DFT results

Crystal & Space group & measured & Functional & Result \\
\hline
ErBiW2O9 & Pnma & a = 32.112, b = 5.64, c = 3.958 Å (293 K, diffraction, on the paper's own axes) & r²SCAN+D3 & lattice parameter along the a axis 31.749 Å; lattice constant b 5.608 Å; c-axis length 3.925 Å \\
skutterudite Ru4CeSb12 & - & a = 9.266 Å (X-ray diffraction) & DFT-r2SCAN & lattice parameter along the a axis 9.327 Å \\